DFT results

DFT-PBEsol predicts that Nb3TiC2N2 (#25) has a mean atomic volume of 10.5 Å³ per atom.

DFT-r2SCAN gives Hf2GaC (P63/mmc) a mean atomic volume of 16.2 Å³ per atom.

DFT-HSE06 predicts that ScTiAg4Al2 (#123) has a mean atomic volume of 17.1 Å³ per atom.

AM05 predicts that Co3NiV2Si6 (Fmm2) has a mean atomic volume of 12.8 Å³ per atom.

r²SCAN+rVV10 predicts that Ag2In4Ni2BiSb3 (#5) has a mean atomic volume of 21.4 Å³ per atom.

PBEsol+D3(BJ) predicts that BeZn3S4 (#215) has a mean atomic volume of 17.4 Å³ per atom.

DFT-r2SCAN gives gray tin (Sn) (-1.2% equibiaxial strain in (001)) a mean atomic volume of 35.0 Å³ per atom. Experimentally, unstrained Sn (Fd-3m) has a volume of 34.19 Å³/atom (diffraction).

mBEEF predicts that Y2Ni8SnGe (#71) has a mean atomic volume of 14.3 Å³ per atom.